## Hf2N2Se [Immm]
r2SCAN results
volume: 17.5 Å³/atom

## CaGaN [P4/nmm, No. 129]
HSE06 results
theoretical band gap: 0.00 eV

## CuTa₂Sb₃ [P4̄m2, No. 115]
PET-OMat-S (machine-learned potential) results
elastic constant C44: 80.97 GPa
Poisson's ratio (Hill average): 0.257
longitudinal speed of sound in a polycrystal: 4.475 km/s
transverse speed of sound in a polycrystal: 2.559 km/s
elastic Debye temperature: 311.5 K

## CdGaBiTe [R3m]
HSE06 results
remark: doubtful: it includes the strain energy of another functional's geometry
energy of formation: -0.29 eV/atom

## Mg₃Hf₄Zr₂ [P1̄, No. 2], at 4 GPa
PBEsol results
lowest optical phonon at the zone centre (negative if imaginary): 79.66 cm⁻¹

## ordered In₀.₂₅Ga₀.₇₅Sb₀.₂₅As₀.₇₅ [Amm2, No. 38]
SevenNet-0 (machine-learned potential) results
elastic Debye temperature: 218.7 K

## Mn₂OsAl₃ [P4/mmm, No. 123]
HSE06 results
remark: doubtful
elastic constant C44: 120.3 GPa
Poisson's ratio (Hill average): 0.197
longitudinal speed of sound in a polycrystal: 5.764 km/s
transverse speed of sound in a polycrystal: 3.542 km/s
elastic Debye temperature: 476.0 K

## ordered Ba₀.₅Sr₀.₅SnN₂ [I4̄, No. 82], [110] axis strained by +1%, remaining dimensions unchanged
PBEsol results
remark: without LO-TO splitting
top optical phonon: 645 cm-1

## CuNb₂S₅O [P1, No. 1], uniaxial strain ε = +3% along [010]
HSE06 results
theoretical band gap: 0.00 eV

## CaAuZn3 [I4mm]
PBEsol results
lowest optical phonon at the zone centre (negative if imaginary): 69.68 cm⁻¹

## CoPt₄Ni [P4/mmm, No. 123], uniaxial strain ε = +0.75% along [100]
HSE06 results
theoretical band gap: 0.00 eV

## LiO [C2/m, No. 12]
QSGW results
theoretical band gap: 7.97 eV
expt.: LiO (P63/mmc): optical gap = 3.0 eV (powder, 295 K, UV/Vis diffuse reflectance)

## ordered Ga₀.₅Al₀.₅Te₀.₅S₀.₅ [P3m1, No. 156]
rev-vdW-DF2 results
remark: without LO-TO splitting
top optical phonon: 387 cm-1

## Pt2S2SeTe [Pm]
LAK results
theoretical band gap: 0.00 eV

## ScIrGa₂ [Cmcm, No. 63], uniaxial strain ε = -3% along [010]
vdW-DF2 results
remark: doubtful: it relaxed to a cell whose proportions differ from the given one's by over 8%
density of states within about 0.2 eV of the Fermi level: 0.605 states/eV per atom
energy relative to the unstrained cell: 4.007 meV/atom
uniaxial stress, positive in tension: -2.152 GPa

## Cu3Co [R-3m]
HSE12s results
density of states within about 0.2 eV of the Fermi level: 0.307 states/eV per atom
spin polarisation near the Fermi level: -12.06 %
largest spin moment on one atom: 2.074 μB

## BeHgCdS₃ [Imm2, No. 44]
HSE06 results
volume: 21.3 Å³/atom

## Ag₂Cu₃Al₂ [C2/m, No. 12]
HSE06 results
density of states within about 0.4 eV of the Fermi level: 0.217 states/eV per atom

## MgAlIn₂ [I4̄m2, No. 119]
r2SCAN results
lowest optical phonon at the zone centre (negative if imaginary): 83.93 cm⁻¹

## SO₃ [P2₁/c, No. 14]
HSE06+D3(BJ) results
theoretical band gap: 7.77 eV

## CaPdF₆ [Fm3̄m, No. 225]
PBEsol results
theoretical smallest direct gap: 2.014 eV

## Rb₂AgRhF₆ [Fm3̄m, No. 225]
B1WC results
theoretical band gap: 3.36 eV

## Rh₃Ag [Cmmm, No. 65], cell parameters taken from Pd₃Ag
HSE06 results
theoretical band gap: 0.00 eV

## NaCdAsO₄ [I4̄, No. 82]
r2SCAN results
lowest optical phonon at the zone centre (negative if imaginary): 96.22 cm⁻¹
mean electronic relative permittivity: 2.744
long-wavelength refractive index (mean over directions): 1.657
birefringence (extraordinary less ordinary index): 0.075